First-principles data

Formula & Space group & System & Theory & Remark & Result & experimental value \\
\hline
monoclinic Al$_{3}$GaN$_{4}$ & Cc, No. 9 & neutral Ga$_\text{Al}$ defect (site 3 of 3), cell size N$_{atoms}$ = 32 & HSE06 hybrid DFT & - & calculated widest gap in the density of states around E$_{F}$ 4.486 eV; calculated occupied-unoccupied gap 4.486 eV & Al0.75Ga0.25N (alloy, wurtzite, P63mc): band gap = 5.25 eV (film, 300 K, deep-UV photoluminescence) \\
N$_{2}$O$_{6}$Pd & - & neutral V$_\text{N}$ defect in a sheet, cell size N$_{atoms}$ = 36 & DFT (PBEsol) & doubtful & CBM depth below vacuum 6.05 eV & - \\
Ti5Ru4Rh & P4/mmm & (110) surface, 6.5 Å film & HSE12 & - & calculated bandgap energy 0.00 eV & - \\
BaRa2Al3Si3H3 & R3 & - & DFT (PBEsol) & - & strong optical absorption onset E$_{onset}$ at 10 μm⁻¹ 1.268 eV; spectral reflectance at 589 nm 50.23 %; refractive index at 589 nm 4.877; extinction coefficient k at 589 nm 2.158; refractive index at 193 nm 1.147; extinction coefficient k at 193 nm 1.884 & - \\
Y3RhAl3Sn2 & P-62m & - & HSE06 hybrid DFT & - & calculated bandgap energy 0.00 eV & - \\
Mg2CdO3 & Cc & - & r2SCAN meta-GGA & - & unit cell dimension a 5.772 Å; cell parameter along the b axis 10.07 Å; lattice parameter c 5.730 Å & - \\
ZrNbZn6 & P4/mmm & Mg substituting for Zn (next to 4 Nb and 8 Zn), 1 in 24 & r2SCAN meta-GGA & - & unit cell dimension a 3.995 Å; lattice parameter c 7.903 Å; average bond length at the dopant site (12 nearest neighbors) 2.822 Å; lattice volume change on a per-atom basis 0.960 % & - \\
tetragonal Al$_{4}$GePt$_{3}$Sr$_{2}$ & P-4m2, No. 115 & Pb$_\text{Ge}$ defect, 1 in every 4 substituted & DFT (PBEsol) & - & N(E) within ~0.4 eV of E$_{F}$ 0.486 states/eV per atom & - \\